Task: estimate the TPSS result for monoclinic Sn₄PbCdSe₆ in C2/m.
Answer: formation energy from the elements -0.5 eV/atom

Q: What does PBEsol give for GaAlBAs3 in Cm (remark: doubtful)?
A: The low-frequency dielectric constant is 13.

Q: What does PBEsol give for orthorhombic Al₅PAs₃Sb in Imm2 (lattice parameters set to Ga₅PAs₃Sb values) (remark: doubtful)?
A: The hole effective mass (harmonic mean over directions) is 0.264 m₀.

Task: estimate the MACE-MPA-0 (machine-learned potential) result for hexagonal PtTe₂ in P6₃mc (remark: doubtful: it includes the strain energy of another functional's geometry).
Answer: formation energy from the elements -0.4 eV/atom
Experimentally, PtTe2 (P-3m1) has a formation enthalpy of -14 kcal/mol, or -0.202 eV/atom (298 K).

Task: estimate the PET-OMat-S (machine-learned potential) result for rhombohedral HfInS₂ in R3̄m.
Answer: Hill-averaged shear modulus G_H 13.52 GPa, Hill Young's modulus E_H 36.36 GPa, elastic stiffness coefficient c11 90.53 GPa, elastic stiffness coefficient c12 29.12 GPa, elastic stiffness coefficient c13 12.74 GPa and elastic stiffness coefficient c33 68.59 GPa

Task: estimate the PBEsol result for Ru7Al in Fm-3m.
Answer: cell volume per atom 13 Å3/atom

Task: estimate the HSE12 result for rhombohedral Sb₂In₂Se₃Te₃ in R3m.
Answer: calculated E_g 0.6 eV

Task: estimate the PBEsol result for monoclinic MgV₅O₁₂ in C2 (uniaxial strain ∥ [100]: +2%).
Answer: cell volume per atom 13 Å3/atom

Task: estimate the PBEsol result for VTe in Cmcm (+2% biaxial strain in the (001) plane, other dimensions held).
Answer: average distance from each atom to its closest neighbor 2.776 angstrom, distance from vanadium to the closest atom in its first coordination shell 2.742 angstrom and longest center-to-vertex distance in the V coordination polyhedron 2.814 angstrom

Task: estimate the optB88-vdW result for NbWMoSe6 in Cm.
Answer: DOS near E_F (about ±0.2 eV) 0.422 states/eV per atom

Task: estimate the HSE06 result for Ta2ZnC in R-3m.
Answer: frequency of the lowest Γ-point optical mode (negative values denote imaginary frequencies) 115.0 cm-1

Task: estimate the r2SCAN-L result for BaAsTe2F in C2/m (remark: doubtful: the gap is so narrow that the bands may be inverted).
Answer: average electron effective mass 0.09 m₀

Task: estimate the HSE06 result for cubic CoPO in P2₁3.
Answer: calculated E_g 2.9 eV

Task: estimate the AM05 result for hexagonal TiPtIn in P6̄2m.
Answer: DOS near E_F (about ±0.2 eV) 0.738 states/eV per atom and maximum site-projected spin moment 0.000 Bohr magnetons

Task: estimate the SevenNet-0 (machine-learned potential) result for trigonal Hg₃Mn₃Se₂Te₄ in P3m1 (remark: without LO-TO splitting).
Answer: top zone-centre optical mode 199 cm-1

Q: What does LAK give for TiV2NbO8 in P2/m?
A: The magnetic moment per atom is 0.2 μ_B/atom.

Q: What does PBEsol give for Mg5Se4Te in I4/mmm (remark: doubtful)?
A: The average electron effective mass is 0.30 m₀.

Q: What does PBEsol give for orthorhombic Mo₂CuCo₅ in Amm2?
A: The formation energy from the elements is 0.0 eV/atom.

Task: estimate the PBEsol result for cubic MnGa₄ in Im3̄m (shear strain of +3% between the [110] and [001] directions) (remark: not the ground state).
Answer: DOS near E_F (about ±0.2 eV) 0.443 states/eV per atom, spin polarisation in the vicinity of the Fermi level 45.24 %, maximum site-projected spin moment 0.582 Bohr magnetons, energy relative to the unstrained structure 3.581 meV atom⁻¹ and shearing stress (τ) 2.258 GPa
Experimentally, unstrained MnGa4 (cubic PtHg4 type, Im-3m) has an ordered moment of 0.8 μB (for Mn, 1.5 K, neutron powder diffraction).

Task: estimate the r²SCAN result for SrGeF in R-3m (+4.5% shear strain between [1-100] and [11-20]).
Answer: calculated E_g 0.6 eV

Q: What does PBEsol give for cubic Mg₃HgS₄ in P4̄3m?
A: The cell volume per atom is 23 Å3/atom.

Task: estimate the PBEsol result for orthorhombic BaCd₂ in Imma.
Answer: formation energy from the elements -0.3 eV/atom

Q: What does PET-OMat-S (machine-learned potential) give for Zn3InAlS6 in R3?
A: The frequency of the lowest Γ-point optical mode (negative values denote imaginary frequencies) is 65.40 cm-1.

Q: What does PBEsol give for rhombohedral Ga₃Al₂N₄P in R3m (at p = 6 GPa)?
A: The calculated E_g is 0.0 eV.